{"formula": "TlScSe2", "sg": "I4/mcm", "xc": "DFT (PBEsol)", "E_f [eV/atom]": -1.05}
{"formula": "trigonal YScAlN3", "sg": "P3m1, no. 156", "case": "-2% biaxial strain in the (0001) plane", "xc": "DFT (PBEsol)", "average volume per atom [Å^3/atom]": 10.9}
{"formula": "tetragonal TaWGe4", "sg": "P4/mmm, no. 123", "case": "on the lattice of TaWSi4", "xc": "RPBE", "density of electronic states g(E) within roughly 0.2 eV on either side of the Fermi level [states/eV per atom]": 0.245}
{"formula": "rock-salt SrS", "sg": "Fm-3m", "case": "at 2 GPa", "experiment": "SrS (Fm-3m) at ambient pressure: volume = 27.27 Å³/atom (diffraction)", "xc": "r2SCAN meta-GGA", "average volume per atom [Å^3/atom]": 26.7}
{"formula": "tetragonal Al2PN", "sg": "P-4m2, no. 115", "xc": "DFT (PBE)", "compression modulus [GPa]": 119}
{"formula": "3C-SiC", "sg": "F-43m", "case": "-2% uniaxial strain along [110]", "experiment": "unstrained SiC (F-43m): volume = 10.35 Å³/atom (diffraction)", "xc": "PBE+D3(BJ)", "average volume per atom [Å^3/atom]": 10.1}
{"formula": "γ-Mg2GeO4", "case": "+0.75% biaxial strain in the (001) plane", "xc": "PET-MAD-S 1.6 (machine-learned potential)", "strain energy Es [meV/atom]": 1.080, "⟨σ∥⟩ (tension positive) [GPa]": 2.271}
{"formula": "Zn2SeTe", "sg": "P-4m2", "case": "at 6 GPa", "xc": "DFT (PBEsol)", "remark": "without LO-TO splitting", "ω_max(Γ) [cm⁻¹]": 236}
{"formula": "trigonal ScCuS2", "sg": "P3m1, no. 156", "case": "+1.6% uniaxial strain along [0001]", "experiment": "unstrained ScCuS2 (P3m1): volume = 18.40 Å³/atom (diffraction)", "xc": "rev-vdW-DF2", "average volume per atom [Å^3/atom]": 18.3}
{"formula": "hexagonal Na3P", "sg": "P6_3/mmc, no. 194", "case": "+2% biaxial strain in the (0001) plane, other dimensions held", "xc": "r2SCAN meta-GGA", "calculated lowest direct bandgap [eV]": 0.876}
{"formula": "purple plague (AuAl2)", "xc": "RPBE", "density of electronic states g(E) within roughly 0.2 eV on either side of the Fermi level [states/eV per atom]": 0.303, "mean Fermi velocity ⟨vF⟩ [10⁵ m/s]": 10.89, "Drude plasma energy ħω_p averaged over directions [eV]": 7.603, "directionally averaged resistivity–mean free path product [10⁻¹⁶ Ω m²]": 10.14}
{"formula": "Zn2STe", "sg": "P-4m2", "case": "+3.6% biaxial strain in the (001) plane, other dimensions held", "xc": "Stillinger-Weber (force field)", "strain energy Es [meV/atom]": 36.31, "⟨σ∥⟩ (tension positive) [GPa]": 5.931}
{"formula": "B2 RuAl", "sg": "Pm-3m, no. 221", "case": "-2% biaxial strain in the (001) plane", "xc": "r2SCAN meta-GGA", "density of electronic states g(E) within roughly 0.2 eV on either side of the Fermi level [states/eV per atom]": 0.715, "mean Fermi velocity ⟨vF⟩ [10⁵ m/s]": 6.003, "Drude plasma energy ħω_p averaged over directions [eV]": 8.195, "ħω_p,ab [eV]": 8.169, "ħω_p,c [eV]": 8.247, "directionally averaged resistivity–mean free path product [10⁻¹⁶ Ω m²]": 5.481}
{"formula": "rhombohedral LiO3Br", "sg": "R3m, no. 160", "xc": "DFT (PBEsol)", "static εr": 5.1}
{"formula": "hexagonal Ni3PdIn2", "sg": "P-6m2, no. 187", "xc": "MACE-MPA-0 (machine-learned potential)", "E_f [eV/atom]": -0.11}
{"formula": "WC-type NbN", "sg": "P-6m2, no. 187", "case": "+2% uniaxial strain along [11-20], other dimensions held", "experiment": "NbN (Fm-3m): plasma energy = 9.15 eV (film, Drude-Lorentz fit to a published dielectric function)", "xc": "DFT-LDA", "density of electronic states g(E) within roughly 0.2 eV on either side of the Fermi level [states/eV per atom]": 0.124, "Drude plasma energy ħω_p averaged over directions [eV]": 1.796, "directionally averaged resistivity–mean free path product [10⁻¹⁶ Ω m²]": 51.78, "strain energy Es [meV/atom]": 7.805, "uniaxial stress (tension positive) [GPa]": 11.90}